B₂AlP₂As in P3m1, #156 | DFT (PBE) | low-frequency dielectric constant 11
BiSeBr (bismuth selenide bromide) in Pnma, #62, in the BiSeI lattice | PBE+D3(BJ) | calculated lowest direct band-gap energy E_dir 1.603 eV; vs experiment: BiSeBr (Pnma): smallest direct gap = 1.54 eV (film, room-temperature photoluminescence peak)
Pb₂BiTaO₆ in R3̄, #148 | MACE-MPA-0 (machine-learned potential) | isotropic shear modulus μ (Hill approximation) 34.87 GPa | Young's modulus E in the Hill approximation 93.76 GPa | C11 148.0 GPa | C12 93.95 GPa | C13 65.42 GPa | C33 160.0 GPa
ZrTa₂ in Fd3̄m, #227 | AM05 | mean density of states in a window of roughly ±0.2 eV centred on E_F 1.923 states/eV per atom
Cs₂LiInCl₆ in R3̄m, #166, (0001) plane strained biaxially by +1.6% | r2SCAN meta-GGA | electron band mass 0.85 m_e
SnCdSSe, sheet | DFT-LDA (remark: doubtful) | mean Cd-site bond distance (CN = 3) 2.508 Å
CsCl-type RhFe | DFT (PBEsol) | V/N 13 Å³ per atom; vs experiment: volume = 13.41 Å³/atom (diffraction)
GaAs (gallium(III) arsenide), (110) plane strained biaxially by -1% | PW91 | calculated band gap 0.5 eV; vs experiment: unstrained GaAs (zincblende, F-43m): band gap = 1.42 eV (297 K, earlier measurement quoted from literature)
WCr₂Si₆ in C222, #21, (001) plane strained biaxially by +1% | DFT (PBEsol) | a 4.518 Å | b lattice parameter 7.776 Å | unit-cell edge length c 6.372 Å | density ρ 6.771 g/cm3 | mean nearest-neighbor separation 2.461 Å | shortest W–X distance (X in the first shell) 2.543 Å
ScGaN₂ in P3m1, #156 | DFT (PBEsol) | low-frequency dielectric constant 13
Ca₂FeO₃Cl, atomically thin sheet | DFT (PBE) | calculated band gap 0.0 eV
Ta3W3N4 in P4mm, +0.5% uniaxial strain along [110] | DFT (PBEsol) | mean density of states in a window of roughly ±0.2 eV centred on E_F 0.298 states/eV per atom | strain energy 0.583 meV per atom | σ (uniaxial, tension positive) 3.281 GPa
ZnSnP₂ (zinc tin diphosphide) in Aem2, #39 | HSE06@PBE | calculated band gap 1.5 eV; vs experiment: ZnSnP2 (I-42d): band gap = 1.66 eV (298 K, direct)
Sn₂Si₃Ge₅ in Imm2, #44, under uniaxial strain of -1.5% in the [010] direction | DFT (PBEsol) | V/N 24 Å³ per atom
ZnSiO₃ (zinc metasilicate) in C2/m, #12, under uniaxial strain of +3% in the [010] direction, other dimensions fixed | PBE0@PBE | calculated band gap 5.1 eV
zinc-blende GaBi in F-43m, +1.6% uniaxial strain along [001] | PBEsol+D3(BJ) | calculated band gap 0.0 eV
YScInN₃ in P3m1, #156, +4.5% [112̄0]/[11̄00] shear strain | DFT (PBE) | harmonic mean of the directional hole effective masses 0.452 m_e | strain energy 9.285 meV per atom | shearing stress 5.051 GPa
InGaAlAs₃ in P3m1, #156 | AM05 (remark: without LO-TO splitting) | highest Γ-point phonon frequency 363 cm^-1
YCd₃ in Fm3̄m, #225, at 1 GPa | r2SCAN meta-GGA (remark: without LO-TO splitting) | highest Γ-point phonon frequency 162 cm^-1
Ge₃Si₂C in Imm2, #44, at 5 GPa | DFT (PBE) | mean density of states in a window of roughly ±0.2 eV centred on E_F 0.086 states/eV per atom
BaGd in Pm3̄m, #221, (001) plane strained biaxially by -2% | DFT-LDA | magnetic moment 3.8 μB per atom
InGa₂AlO₆ in Cm, #8 | DFT-LDA | electron band mass 0.24 m_e
CuGaSSe in P3m1, -0.5% biaxial strain in the (11-20) plane | PET-OMat-S (machine-learned potential) | strain energy 0.302 meV per atom | avg. in-plane stress (+ = tension) -0.440 GPa
LaYSc₂O₆ in P6̄m2, #187, under uniaxial strain of +2% in the [11̄00] direction | PET-OMAD-S (machine-learned potential) | strain energy 2.658 meV per atom | σ (uniaxial, tension positive) 2.971 GPa